Calculated properties

According to HSE06@PBE, half-Heusler HfPtGe in F-43m (+2% biaxial strain in the (110) plane, other dimensions held) has a calculated band gap of 1.17 eV.
According to PBEsol+D3(BJ), ordered BeSe$_{0.75}$S$_{0.25}$ in P$\bar{4}$3m (remark: doubtful: it includes the strain energy of another functional's geometry) has an energy of mixing from BeSe and BeS in the F-43m structure of 8.975 meV/atom.
According to PBEsol, zincblende indium phosphide ((001) plane strained biaxially by +0.75%) has a density of 4.735 g/cm³, a mean distance to the nearest neighbour of 2.551 Å, a shortest distance from In to its first shell of neighbours of 2.551 Å, a longest distance from In to its first shell of neighbours of 2.551 Å and a strain normal to the (001) plane of -0.837 %. As measured, unstrained InP (F-43m) has a density of 4.79 g/cm³ (300 K).
According to PBEsol, AuCuIn in F$\bar{4}$3m (in the AuAgIn lattice) has a resistivity times mean free path, ρλ (mean over directions) of 9.216 10⁻¹⁶ Ω m².
According to r2SCAN, TiSi$_3$C$_4$ in P$\bar{4}$m2 ((001) biaxial strain, ε$_∥$ = +2%, ε$_⊥$ = 0) has a hole mass (harmonic mean over directions) of 0.652 m_e, an energy relative to the unstrained cell of 12.07 meV/atom and a mean in-plane stress, positive in tension of 8.947 GPa.
According to PBEsol, In$_2$GaP$_2$As in I$\bar{4}$m2 has a volume of 24.4 Å³ per atom.
At the r2SCAN level, B2 InPd shows an electron-phonon coupling constant λ of 0.492 and an electrons' mean free path at 300 K of 9.461 nm.
According to GW (G0W0 from PBEsol), half-Heusler lithium zinc nitride has a calculated smallest direct gap of 1.534 eV. When it is measured, the band gap is 1.91 eV (at an unstated temperature).
According to PBEsol, ordered Ge$_{0.25}$Si$_{0.75}$ in P$\bar{4}$m2 ((001) plane strained biaxially by -2.4%) has an elastic Debye temperature of 507.0 K.
According to PBEsol, ordered Sc$_{0.25}$Ga$_{0.25}$Al$_{0.5}$N in P$\bar{4}$2m ((001) plane strained biaxially by +2.4%) has a lattice constant a of 4.619 Å, a lattice constant c of 4.418 Å, a density of 3.959 g/cm³, a mean distance to the nearest neighbour of 1.950 Å, a shortest distance from Al to its first shell of neighbours of 1.926 Å and a longest distance from Al to its first shell of neighbours of 1.926 Å.
At the PBEsol level, AlB2-type MgB2 in P6/mmm (at 20 GPa) (remark: doubtful) shows a resistivity from phonons at 300 K (in the basal plane) of 3.945 μΩ cm, a resistivity from phonons at 300 K (along c) of 3.568 μΩ cm and an electron-phonon coupling constant λ of 0.486. In experiments on MgB2 (P6/mmm) at ambient pressure, the resistivity is 14.4 μΩ cm (polycrystal, 300 K, fully dense, minor MgO, four-probe), the resistivity is 9.6 μΩ cm (polycrystal, 300 K) and the electron–phonon coupling constant is 0.9 (by McMillan's formula, from measured Tc and average phonon energy, mu* = 0.1 assumed).
According to r2SCAN, RhNiTi$_2$ in P4/mmm (remark: doubtful: it includes the strain energy of another functional's geometry) has a formation energy of -0.57 eV per atom.